DFT results

rock-salt TiC (Fm-3m) by r2SCAN => resistivity at 300 K 11.8 μΩ cm [measured: resistivity 68 μΩ cm (cubic (A1))]
LiZnP (F-43m), at 6 GPa by LDA => volume 13.7 Å³ per atom [measured: LiZnP (F-43m) at ambient pressure: volume 16.08 Å³/atom (diffraction)]